{"compound": "wurtzite ZnTe", "space_group": "P63mc", "system": "-2% uniaxial strain along [0001]", "method": "bond-order (force field)", "mean atomic volume [A^3/atom]": 27.2, "experiment": "unstrained ZnTe (P63mc): volume 27.59 Å³/atom (diffraction)"}
{"compound": "AgAuCuSn", "space_group": "P3m1", "system": "(0001)-plane biaxial strain: -1%", "method": "DFT-PBEsol", "mean atomic volume [A^3/atom]": 19.0}
{"compound": "MgCu₂O₃", "space_group": "P3m1", "method": "MACE-MPA-0 (machine-learned potential)", "mean atomic volume [A^3/atom]": 11.9, "experiment": "MgCu2O3 (Pmmn): volume 9.94 Å³/atom (diffraction)"}
{"compound": "ruthenium (Ru)", "space_group": "Im3̄m", "method": "optB88-vdW", "mean atomic volume [A^3/atom]": 14.4, "experiment": "Ru (P63/mmc): volume 13.55 Å³/atom (diffraction)"}
{"compound": "cubic zirconium oxysulfide", "system": "uniaxial strain ε = +0.75% along [111]", "method": "DFT-PBE", "mean atomic volume [A^3/atom]": 15.9, "experiment": "unstrained ZrOS (P213): volume 15.40 Å³/atom (diffraction)"}
{"compound": "Cd₃ZnSe₄", "space_group": "P2₁", "system": "uniaxial strain ε = +0.5% along [001]", "method": "DFT-PBE", "mean atomic volume [A^3/atom]": 27.8}
{"compound": "TaNbN2", "space_group": "P-6m2", "method": "vdW-DF-cx", "mean atomic volume [A^3/atom]": 10.7}
{"compound": "manganese(II,III) oxide (Mn₃O₄)", "space_group": "I4₁/amd", "method": "SevenNet-0 (machine-learned potential)", "remark": "not the ground state", "mean atomic volume [A^3/atom]": 11.9, "experiment": "volume 11.21 Å³/atom (diffraction)"}
{"compound": "α-SnCN2H5I3", "space_group": "Amm2", "system": "+1.5% uniaxial strain along [010]", "method": "DFT (LDA)", "mean atomic volume [A^3/atom]": 19.5, "experiment": "unstrained SnCN2H5I3 (Amm2): volume 21.13 Å³/atom (340 K, diffraction)"}
{"compound": "HfTa", "space_group": "P4/mmm", "method": "DFT-PBE", "mean atomic volume [A^3/atom]": 20.3}
{"compound": "TiSnSe₄", "space_group": "P3m1", "system": "(0001)-plane biaxial strain: +1%", "method": "PBE+D3(BJ)", "mean atomic volume [A^3/atom]": 23.6}
{"compound": "Co₂OS", "space_group": "R3m", "method": "DFT-PBE", "mean atomic volume [A^3/atom]": 11.2}
{"compound": "AsNbO₄", "space_group": "Pna2₁", "system": "uniaxial strain ε = +2.4% along [001]", "method": "DFT-PBEsol", "mean atomic volume [A^3/atom]": 13.3}
{"compound": "MgCd₃Se₄", "space_group": "Amm2", "system": "uniaxial strain ε = +3% along [100]", "method": "DFT-r2SCAN", "mean atomic volume [A^3/atom]": 28.5}
{"compound": "HfZrTiN₃", "space_group": "P3̄m1", "system": "ordered P3̄m1 structure with 0% unlike-atom pairs", "method": "MACE-MPA-0 (machine-learned potential)", "mean atomic volume [A^3/atom]": 11.2}
{"compound": "MnPd₂", "space_group": "Pnma", "system": "(001)-plane biaxial strain: +2%", "method": "MACE-MPA-0 (machine-learned potential)", "mean atomic volume [A^3/atom]": 15.7}